Simulation summary

PET-OMAD-S (machine-learned potential) run on Zn3CdSe4 [P-43m] finished: highest Γ-point phonon frequency of the simulation cell = 209.4 cm⁻¹, energy of mixing ΔE_mix (reference states: CdSe and ZnSe, both in space group F-43m) = 11.31 meV atom⁻¹
PBEsol run on cubic STO [Pm-3m] finished: unit-cell edge length a = 3.896 Å, crystal density = 5.153 g cm⁻³, nearest-neighbor distance averaged over all atoms = 2.109 Å, Ti–neighbour distance averaged over the 6 closest atoms = 1.948 Å [lab value: a = 3.905 Å, density 5.15 g/cm³ (cubic)]
AM05 run on CsRb3Au4 [P4/mmm] finished: incompressibility = 11 GPa
rSCAN run on BeZnO2 (11-20) [P3m1], 4.5 Å slab (remark: doubtful: it includes the strain energy of another functional's geometry) finished: specific surface energy = 0.96 J/m2
PBEsol run on CoFe [R-3m], (11-20) surface, 6.2 Å film finished: nearest-neighbor distance averaged over all atoms = 2.397 Å, extent of the slab's atomic coordinates along the surface normal = 4.963 Å, closest atom–atom distance = 2.333 Å
PBE run on SiSn [R-3m], (11-20) surface, 6.4 Å film, hydrogen-capped finished: computed E_gap = 1.21 eV
HSE06 run on GaTe, sheet finished: E_vac − E_VBM = 5.63 eV
LDA run on hafnium titanate (001) [P21], 15.1 Å slab finished: E_vac − E_VBM = 4.78 eV
PBE+D3(BJ) run on WMoP2Cl2 [P3m1], substitutional Te impurity at the Cl site (next to 3 Mo), sublattice concentration 1/8 finished: substitution energy E_sub = 1.29 eV
PBE run on alpha-dicobalt silicide, substitutional Al impurity at the Si site, sublattice concentration 1/8 finished: density of states within about 0.4 eV of the Fermi energy = 0.997 states/eV per atom, spin polarisation near the Fermi level = -11.58 %, total magnetic moment per cell = 5.778 μB, largest on-site spin moment = 0.577 μB
PBE run on Hf2CuAl3 [R-3m] finished: density of states within about 0.4 eV of the Fermi energy = 0.681 states/eV per atom
r²SCAN run on Ni23B6 [Fm-3m], neutral B vacancy, 29-site supercell (remark: doubtful) finished: density of states within about 0.4 eV of the Fermi energy = 0.930 states/eV per atom, spin polarisation near the Fermi level = -48.43 %, total magnetic moment per cell = 8.154 μB
PBE run on Ga3Al2Sb5 (100) [I-4m2], 4.4 Å slab finished: specific surface energy = 0.40 J/m2
PBE run on stishovite (silicon dioxide) [P42/mnm], (100) face, 10.6 Å slab finished: nearest-neighbor distance averaged over all atoms = 1.749 Å, extent of the slab's atomic coordinates along the surface normal = 10.27 Å, closest atom–atom distance = 1.698 Å
PBEsol run on TiTaSi4 (001) [P2/c], 4.1 Å slab finished: computed E_gap = 0.00 eV
PBEsol run on Si6Ge3CSn2 [P1], neutral C on the Ge site (next to 1 C), 36-site supercell (remark: doubtful: the result may have an error that comes from the set-up or the analysis) finished: average outward displacement of the defect's nearest neighbors = -0.439 Å
PW91 run on Mg3ZnO4 [Pmm2], substitutional F impurity at the O site (site 4 of 4), sublattice concentration 1/16 (remark: doubtful: it includes the strain energy of another functional's geometry) finished: substitution energy E_sub = 0.49 eV
PBEsol run on B20 CoSi [P213], neutral Si-on-Co antisite, 32-atom cell, Co-rich finished: E_form = 4.97 eV
SevenNet-l3i5+D3(BJ) (machine-learned potential) run on InGaSe2 [P63mc], substitutional Hg impurity at the Ga site, (0001)-oriented, in-plane biaxial strain of -1.5%, 1 of 8 sites doped finished: substitution energy E_sub = 1.11 eV
r²SCAN run on NiCu5 (010) [C2/m], 15.1 Å slab finished: density of states within about 0.2 eV of the Fermi energy = 0.427 states/eV per atom
HSE06@PBE run on SnGe2SeTe2 (11-20) [P3m1], 6.3 Å slab finished: CBM depth below vacuum = 4.01 eV
SCAN run on germanium [P63/mmc] finished: density of states within about 0.2 eV of the Fermi energy = 0.412 states/eV per atom, average v_F = 13.31 10⁵ m/s
rev-vdW-DF2 run on Sc3AlN4 (11-20) [R-3m], 7.8 Å slab finished: E_vac − E_VBM = 3.59 eV
PBE+U run on La3FeO6 [R3] finished: computed widest gap in the density of states around E_F = 2.465 eV, computed gap between the highest occupied and lowest unoccupied levels = 2.465 eV
PBE run on LiZrTa [P63/mmc], (10-10) surface, 16.5 Å film finished: density of states within about 0.2 eV of the Fermi energy = 0.959 states/eV per atom
PW91 run on Ta2NbGe6 [C222] (remark: doubtful: it includes the strain energy of another functional's geometry) finished: energy of mixing ΔE_mix (reference states: TaGe2 and NbGe2, both in space group P6222) = -0.803 meV atom⁻¹
PET-MAD-S 1.6 (machine-learned potential) run on CdAg [R-3m] finished: mean atomic volume = 18.8 Å^3/atom [lab value: CdAg (Pm-3m): volume 18.46 Å³/atom (diffraction)]
PBE run on CaRh2O4 [Fd-3m] finished: computed E_gap = 1.20 eV
HSE06@PBE run on InGaN2 [Pmn21], (100) surface, 6.8 Å film finished: computed E_gap = 1.79 eV [lab value: In0.5Ga0.5N (alloy, wurtzite, P63mc): band gap 1.75 eV (film, 295 K, optical absorption)]
PBE run on rhenium ditelluride [Pa-3] (remark: doubtful) finished: density of states within about 0.4 eV of the Fermi energy = 0.994 states/eV per atom
r²SCAN+rVV10 run on 1T-HfS2 [P-3m1], sheet, 1 layer finished: E_vac − E_VBM = 6.71 eV
PBEsol run on Ge3Si [R3m], substitutional Sb impurity at the Ge site (next to 4 Ge), sublattice concentration 1/21 (remark: doubtful: it includes the strain energy of another functional's geometry) finished: substitution energy E_sub = 0.90 eV